Computed values

crystal & space group & functional & remark & highest zone-center phonon frequency [cm⁻¹] & measured \\
\hline
zinc-blende BP & F-43m & PBE0 & without LO-TO splitting & 846 & highest zone-centre phonon = 794 cm⁻¹ (zinc blende, 300 K, Raman scattering) \\
Ti3GeC2 & P63/mmc & rev-vdW-DF2 & without LO-TO splitting & 667 & highest zone-centre phonon = 664 cm⁻¹ (highest Raman-active mode, A1g, Raman spectroscopy) \\
rocksalt KF & - & rVV10 & without LO-TO splitting & 200 & highest zone-centre phonon = 185.8 cm⁻¹ \\
tetragonal Na$_{3}$PS$_{4}$ & P$\bar{4}$2$_{1}$c & PBEsol & without LO-TO splitting & 551 & highest zone-centre phonon = 570 cm⁻¹ (powder, 100 K, Raman) \\